{"formula": "spinel ZnGa2O4", "sg": "Fd-3m", "case": "Au substituting for Ga, 12.5% Au", "xc": "PBEsol+SOC", "remark": "doubtful: the moment doesn't fit the electron count, so bands are partly filled on this k-mesh", "total magnetization of the cell [μ_B]": 1.835, "largest single-site spin moment (m_max) [μ_B]": 0.778, "max. abs. orbital moment on a single atom [μ_B]": 0.246}
{"formula": "MgV2O4", "sg": "I41/amd", "case": "Pd substituting for V, 1 in 8", "xc": "r2SCAN-L", "density of electronic states g(E) within roughly 0.4 eV on either side of the Fermi level [states/eV per atom]": 0.452, "electron spin polarization in an energy window around E_F [%]": 1.14, "total magnetization of the cell [μ_B]": 1.245, "largest single-site spin moment (m_max) [μ_B]": 1.740}
{"formula": "Ba3AsPO2Se6", "sg": "#156", "xc": "MS1", "volume per atom [A^3/atom]": 29.5}
{"formula": "SnInCu", "sg": "#131", "xc": "GGA-PBEsol", "formation enthalpy [eV atom⁻¹]": -0.03}
{"formula": "SnAu3In", "sg": "#59", "xc": "GGA-PBEsol", "lowest Γ-point phonon frequency excluding acoustic modes (imaginary reported as negative) [cm⁻¹]": 32.31}
{"formula": "(11-20)-oriented Sn2CuAuPd surface", "sg": "#156", "case": "4.4 Å film", "xc": "r²SCAN", "remark": "doubtful", "work function Φ [eV]": 4.22}
{"formula": "Ca2Na2C3O9", "sg": "#38", "case": "boron on the carbon site (BC) (site 1 of 2), 1 in 6", "xc": "GGA-PBEsol", "calculated maximum gap around the Fermi energy [eV]": 4.938, "calculated energy of the lowest unoccupied state relative to the highest occupied state [eV]": 0.000, "expt.": "undoped Ca2Na2C3O9 (Amm2): optical gap = 6.05 eV (powder, UV cutoff edge in diffuse reflectance)"}
{"formula": "Sn4SeS4", "sg": "I4/m", "xc": "revTPSS", "remark": "doubtful: it includes the strain energy of another functional's geometry", "mixing enthalpy with respect to I4/m Sn4S5 and I4/m Sn4Se5 [meV per atom]": -1.473}
{"formula": "Zr4AsN2S", "sg": "#187", "case": "neutral zirconium monovacancy (VZr) (site 1 of 2), 32-atom cell", "xc": "r²SCAN", "mean outward relaxation of the nearest neighbours around the defect [Å]": 0.084, "greatest distance moved by any host atom [Å]": 0.108}
{"formula": "Ta14WMo", "sg": "P4/mmm", "case": "neutral O interstitial, 32-atom cell, from the pure elements", "xc": "r²SCAN", "E_form [eV]": -3.58}
{"formula": "ZrSc2S3", "sg": "#194", "case": "neutral scandium self-interstitial (Sc(i)), 36-atom cell", "xc": "r²SCAN", "greatest distance moved by any host atom [Å]": 1.133}
{"formula": "WC-type niobium nitride", "xc": "GGA-PBEsol", "remark": "doubtful: it relaxed to a cell whose proportions differ from the given one's by over 8%", "θ_D from elastic constants [K]": 783.4, "expt.": "NbN (phase not stated): Debye temperature = 309 K"}